Calculated properties

V3Si2O8 in Pc by r2SCAN+U => B_0 186 GPa
ScPdPt in Cmcm by DFT-r2SCAN => bare conduction-electron plasma energy E_p 5.00 eV, minimum unscreened ħω_p over polarizations 4.50 eV, energy of the lowest-lying plasmon 9.02 eV, total solar absorptance of an opaque surface 41 %, visible transmittance T_vis at a film thickness of 10 nm 24 %, bandwidth of hyperbolic dispersion 0.00 eV
BaTeO3 in P21 by DFT-r2SCAN => computed band gap 4.15 eV; vs lab value: BaTeO3 (P21/m): optical gap 3.8 eV (from a Tauc plot for direct transitions, at an unstated temperature, by diffuse reflectance, on a powder)
Dion–Jacobson layered perovskite Nb3Ca2KO10 in P21/m by DFT-HSE06 => computed band gap 3.45 eV; vs lab value: optical gap 3.5 eV (at an unstated temperature)
AgGaSe2O8 in P-3 by DFT-r2SCAN => computed E_g^dir 2.74 eV
PuYNaBr6 in P-31c by r2SCAN+rVV10 => formation energy from the elements -1.93 eV/atom
Cu3OF5 in P-1 by DFT-r2SCAN => formation energy from the elements -1.53 eV/atom
Li2CsSbS4 in I-42m, Sb-121 Mossbauer data by r2SCAN+rVV10 => isomeric shift of Sb referred to InSb 2.76 mm/s, Sb Mössbauer quadrupole coupling constant e²qQ 1.12 mm/s, main component V_zz of the EFG tensor at Sb -2.55 ×10²¹ V/m², asymmetry parameter η of the Sb EFG tensor 0.00
CsCaYCl6 in P312 by r2SCAN+rVV10 => absolute value of the nuclear quadrupole coupling constant of calcium 0.172 MHz, position of the highest-frequency peak in the calcium NQR spectrum 0.037 MHz, main component V_zz of the EFG tensor at Y -0.51 ×10²¹ V/m², asymmetry parameter η of the Y EFG tensor 0.00, main component V_zz of the EFG tensor at Cl 2.76 ×10²¹ V/m², asymmetry parameter η of the Cl EFG tensor 0.96
Ti2Ca5N6 in C2/c by DFT-HSE06 => computed E_g^dir 2.81 eV, computed band gap in the presence of spin-orbit coupling 2.79 eV
β-AgI by r2SCAN+rVV10 => elastic stiffness constant C11 37.1 GPa, elastic stiffness constant C12 30.0 GPa, elastic stiffness constant C13 28.0 GPa, elastic stiffness constant C33 42.8 GPa, elastic stiffness constant C44 3.4 GPa; vs lab value: C11 29.3 GPa (β, single crystal, 298 K, constant electric field), C12 21.3 GPa (wurtzite, 298 K), C13 19.6 GPa (wurtzite, 298 K), C33 35.4 GPa (β, single crystal, 298 K, constant electric field), C44 3.73 GPa (295 K)
AgBi2S3Cl in P21/m by DFT-r2SCAN => effective mass of electrons along the crystallographic b axis 0.21 mₑ, effective mass of electrons at an angle of 7° to [10−1] 0.40 mₑ, effective mass of electrons at an angle of 11° to [101] 0.59 mₑ
Sn2Bi5O12 in C2/m by DFT-r2SCAN => calculated density 8.58 g cm⁻³
PuCe2O4Te in P4/mmm by r2SCAN+U => site-projected magnetic moment of Ce 0.79 μ_B, site-projected magnetic moment of Pu 3.95 μ_B, site-projected magnetic moment of O -0.03 μ_B
C6H7AuN4 in P-1 by r2SCAN+rVV10 => m_h* at 15° from [110] 1.6 mₑ, m_h* at 16° from [011] 6.6 mₑ, m_h* at 11° from [1−11] 40 mₑ
Au11CuCa in C2/m by DFT-r2SCAN => ε_2 at 3 eV excluding the intraband (Drude) term 8.4, ε_2 at 5 eV excluding the intraband (Drude) term 5.2